Computed values

Q: What does HSE06 give for As substituting for C (site 2 of 6) in ZrSiC2 (P3m1) (1 in 24)?
A: The computed max. energy gap near E$_{F}$ is 1.187 eV, the computed HOMO-LUMO gap is 0.000 eV and the max. atomic spin moment m$_{s}$ is 0.063 μ_B.

Q: What does WC give for a neutral zinc vacancy in ordered Cd$_{0.5}$Zn$_{0.5}$Se (P$\bar{4}$m2) (+3% biaxial strain in the (001) plane, 32-atom supercell) (remark: doubtful: the moment doesn't fit the electron count, so bands are partly filled on this k-mesh)?
A: The computed max. energy gap near E$_{F}$ is 1.006 eV and the computed HOMO-LUMO gap is 0.000 eV.
In the lab, undoped Cd0.5Zn0.5Se (alloy, F-43m) shows a band gap of 2.1 eV (experimental value quoted from Adachi's 2009 compilation).

Task: estimate the B3LYP result for an oxygen-on-nitrogen substitution (site 2 of 4) in α-trisilicon tetranitride (substitution level 1/16).
Answer: computed max. energy gap near E$_{F}$ 5.325 eV and computed HOMO-LUMO gap 0.000 eV
Experimentally, undoped Si3N4 (P31c) has an optical gap of 5.6 eV (powder, diffuse reflectance edge).

Q: What does PBE give for a neutral silicon vacancy (site 1 of 2) in LaO$_{8}$Si$_{2}$Ta (I$\bar{4}$m2) (36 atoms per supercell)?
A: The computed max. energy gap near E$_{F}$ is 1.858 eV and the computed HOMO-LUMO gap is 1.858 eV.

Task: estimate the B3LYP result for Al$_{3}$O$_{6}$Sc (P$\bar{3}$m1).
Answer: computed max. energy gap near E$_{F}$ 6.324 eV and computed HOMO-LUMO gap 6.324 eV

Q: What does PBE give for ordered Sn$_{0.2}$Ge$_{0.8}$S$_{0.2}$Te$_{0.8}$ (Cm)?
A: The computed max. energy gap near E$_{F}$ is 0.616 eV and the computed HOMO-LUMO gap is 0.616 eV.

Task: estimate the HSE06@PBE result for a phosphorus-on-oxygen substitution (3-fold site) in GaInO$_{3}$ (P6$_{3}$/mmc) (substitution level 1/18).
Answer: computed max. energy gap near E$_{F}$ 1.145 eV, computed HOMO-LUMO gap 1.145 eV, total spin magnetic moment of the cell 1 μ_B and max. atomic spin moment m$_{s}$ 0.274 μ_B
As measured, undoped GaInO3 (β-Ga2O3 type, C2/m) has a band gap of 3.3 eV (approximate).

Task: estimate the HSE06@PBE result for a nitrogen-on-oxygen substitution (site 2 of 3) in theta-aluminum(III) oxide (C2/m) (16.7% N doping) (remark: doubtful).
Answer: computed max. energy gap near E$_{F}$ 2.356 eV
In the lab, undoped Al2O3 (θ, C2/m) shows a band gap of 7.4 eV.

Task: estimate the PBEsol result for thorium(IV) oxide (I4/mmm) (-2% biaxial strain in the (001) plane).
Answer: computed max. energy gap near E$_{F}$ 4.386 eV and computed HOMO-LUMO gap 4.386 eV
In the lab, unstrained ThO2 (Fm-3m) shows a band gap of 5.5 eV (approximate).

Q: What does BLYP give for Sb substituting for S in KBiS2 (R-3m) (1 in 14) (remark: doubtful: the moment doesn't fit the electron count, so bands are partly filled on this k-mesh)?
A: The computed max. energy gap near E$_{F}$ is 1.108 eV and the computed HOMO-LUMO gap is 0.000 eV.
Measurements on undoped KBiS2 (R-3m) find a band gap of 1.55 eV (powder, diffuse reflectance).

Task: estimate the revPBE result for a selenium-on-antimony substitution in ordered Ga$_{0.5}$Al$_{0.5}$Sb (P$\bar{4}$m2) (substitution level 1/16).
Answer: computed max. energy gap near E$_{F}$ 0.351 eV and computed HOMO-LUMO gap 0.000 eV

Q: What does PBE give for a neutral scandium vacancy (site 1 of 2) in ordered Sc$_{0.75}$Al$_{0.25}$N (C2/m) (32 atoms per supercell)?
A: The computed max. energy gap near E$_{F}$ is 0.815 eV and the computed HOMO-LUMO gap is 0.000 eV.

Task: estimate the GFN1-xTB (tight binding) result for an antimony-on-sulfur substitution in MoSSe (P$\bar{6}$m2) (substitution level 1/8).
Answer: computed max. energy gap near E$_{F}$ 0.662 eV and computed HOMO-LUMO gap 0.000 eV
In the lab, MoSSe (Janus 1H monolayer, P3m1) shows an optical gap of 1.75 eV (monolayer, 77 K, photoluminescence).

Q: What does PBE give for a neutral Te vacancy (site 4 of 7) in GeBiSb3Te7 (P3m1) (36-atom cell)?
A: The computed max. energy gap near E$_{F}$ is 0.283 eV and the computed HOMO-LUMO gap is 0.283 eV.

Q: What does LDA give for a neutral tin vacancy (site 3 of 4) in ordered Sn$_{0.5}$Si$_{0.375}$Ge$_{0.125}$O$_{2}$ (Imm2) (24 atoms per supercell) (remark: doubtful: the moment doesn't fit the electron count, so bands are partly filled on this k-mesh)?
A: The computed max. energy gap near E$_{F}$ is 1.595 eV and the computed HOMO-LUMO gap is 0.000 eV.

Q: What does HSEsol give for Hf$_{2}$S$_{3}$Se$_{3}$Ti (P3m1)?
A: The computed max. energy gap near E$_{F}$ is 0.283 eV and the computed HOMO-LUMO gap is 0.283 eV.

Q: What does HSE06 give for a selenium-on-sulfur substitution in zinc-blende ZnS (substitution level 1/16)?
A: The computed max. energy gap near E$_{F}$ is 3.300 eV and the computed HOMO-LUMO gap is 3.300 eV.
Measurements on undoped ZnS (zincblende, F-43m) find a band gap of 3.66 eV (300 K, direct).

Q: What does RPBE give for a neutral gallium-on-phosphorus antisite defect in zinc-blende gallium monophosphide (F$\bar{4}$3m) (32 atoms per supercell) (remark: doubtful: the moment doesn't fit the electron count, so bands are partly filled on this k-mesh)?
A: The computed max. energy gap near E$_{F}$ is 1.091 eV and the computed HOMO-LUMO gap is 0.000 eV.
Experimentally, undoped GaP (zincblende, F-43m) has a band gap of 2.27 eV (300 K).

Task: estimate the PBEsol result for AlLaO$_{6}$Y$_{2}$ (R3).
Answer: computed max. energy gap near E$_{F}$ 4.036 eV and computed HOMO-LUMO gap 4.036 eV

Task: estimate the r²SCAN result for ordered YSc$_{2.5}$In$_{0.5}$N$_{4}$ (Cmmm).
Answer: computed max. energy gap near E$_{F}$ 0.855 eV and computed HOMO-LUMO gap 0.855 eV

Q: What does PBE give for a neutral lithium interstitial in antifluorite disodium telluride (24 atoms per supercell)?
A: The computed max. energy gap near E$_{F}$ is 1.822 eV and the computed HOMO-LUMO gap is 0.000 eV.

Q: What does r²SCAN give for a tin-on-indium substitution (site 1 of 2) in AlIn$_{2}$N$_{3}$ (P$\bar{3}$m1) (25% Sn doping)?
A: The computed max. energy gap near E$_{F}$ is 0.696 eV and the computed HOMO-LUMO gap is 0.000 eV.

Q: What does PBE0 give for a fluorine-on-oxygen substitution (site 5 of 8) in MoNbO$_{8}$V (Cm) (6.25% F doping) (remark: doubtful)?
A: The computed max. energy gap near E$_{F}$ is 2.758 eV.

Q: What does r²SCAN+rVV10 give for a phosphorus-on-oxygen substitution (1-fold site) in CuO$_{6}$Pb$_{2}$Te (I4/m) (substitution level 1/30)?
A: The computed max. energy gap near E$_{F}$ is 0.360 eV and the computed HOMO-LUMO gap is 0.045 eV.

Task: estimate the mBJ result for Al$_{2}$AsInP$_{2}$ (Imm2).
Answer: computed max. energy gap near E$_{F}$ 1.874 eV and computed HOMO-LUMO gap 1.874 eV

Task: estimate the PBE0 result for a neutral sulfur vacancy in ordered Cd$_{0.5}$Zn$_{0.5}$S$_{0.5}$Se$_{0.5}$ (P3m1) (36 atoms per supercell).
Answer: computed max. energy gap near E$_{F}$ 2.840 eV and computed HOMO-LUMO gap 2.840 eV
Experimentally, Cd0.5Zn0.5S0.5Se0.5 (wurtzite, P63mc) has a band gap of 2.45 eV (film, 300 K, optical transmission).

Task: estimate the HSE06 result for a neutral tungsten-on-molybdenum antisite defect in ordered W$_{0.5}$Mo$_{0.5}$O$_{3}$ (P4mm) (32 atoms per supercell).
Answer: computed max. energy gap near E$_{F}$ 1.311 eV and computed HOMO-LUMO gap 1.311 eV

Q: What does PBE+D3(BJ) give for an iodine-on-selenium substitution in SSeW (P$\bar{3}$m1) (substitution level 1/8)?
A: The computed max. energy gap near E$_{F}$ is 0.339 eV and the computed HOMO-LUMO gap is 0.000 eV.
Experimentally, SSeW (P3m1) has an optical gap of 1.84 eV (film, 1 layer, photoluminescence band centre).

Task: estimate the B3LYP result for Sn3GeSi2N8 (C2).
Answer: computed max. energy gap near E$_{F}$ 2.580 eV and computed HOMO-LUMO gap 2.580 eV

Q: What does HSE06 give for GaAlB2N4 (P3m1)?
A: The computed max. energy gap near E$_{F}$ is 4.991 eV and the computed HOMO-LUMO gap is 4.991 eV.

Task: estimate the PBE result for a neutral indium vacancy in ordered Sc$_{0.75}$In$_{0.25}$N (Pm$\bar{3}$m) (32 atoms per supercell) (remark: doubtful).
Answer: computed max. energy gap near E$_{F}$ 0.349 eV

Task: estimate the TPSS result for ordered Na$_{0.5}$Li$_{0.5}$NbO$_{3}$ (R3).
Answer: computed max. energy gap near E$_{F}$ 3.334 eV and computed HOMO-LUMO gap 3.334 eV